Computed values

Within PET-OMat-S (machine-learned potential), Sc3ZrCu2 in P4/mmm is found to have a lowest optical phonon frequency at Γ (imaginary shown as negative) of 90.96 cm-1.

Zn3HgSSe2Te in Pmm2 was studied in r²SCAN, where its heat of formation equals -0.6 eV per atom.

Within MACE-MPA-0 (machine-learned potential), rhombohedral Mo6 Ta1 in R-3m, #166 ((0001) plane strained biaxially by +1%) is found to have a lowest optical phonon frequency at Γ (imaginary shown as negative) of 146.3 cm-1.

rhombohedral Ni1 Si2 Y1 in R-3m, #166 was studied in DFT-LDA, where its heat of formation equals -0.9 eV per atom.

Within r2SCAN-L, cubic Ag2 Ge1 Li1 in Fm-3m, #225 is found to have a cell volume per atom of 17 Å3/atom. Experimentally, it has a volume of 15.82 Å³/atom (diffraction).

Hf2CSn MAX phase in P63/mmc, #194 (shear strain of +6.75% between the [1-100] and [0001] directions) was studied in GGA-PBEsol (remark: without LO-TO splitting), where its maximum zone-center phonon frequency (no LO-TO splitting) equals 624 cm-1.

Within r²SCAN, tetragonal ordered Ga2CS0.5Se0.5 in I-4, #82 is found to have a cell volume per atom of 16 Å3/atom.

rhombohedral Ca1 Pb1 S2 in R-3m, #166 was studied in GLLB-SC, where its average electron effective mass equals 0.33 m_e.